Calculated properties

Formula	Symmetry	Functional	Band gap by r2SCANh [eV]	Excess of the least direct gap over the band gap by r2SCANh [eV]	observed
SrBiCdFeO6	P21	r2SCANh	1.69	0.00	-
CuSiO3	Cmcm	r2SCANh	3.09	0.24	CuSiO3 (dehydrated dioptase, R-3): band gap = 3.52 eV (powder, 300 K, UV-VIS reflectance)
ZnFeO2	Fdd2	r2SCANh	0.33	0.30	-
Ca2MgMn2P2O2	I4/mmm	r2SCANh	1.56	0.09	-
Ba2CrRuO6	R-3m	r2SCANh	1.87	0.03	-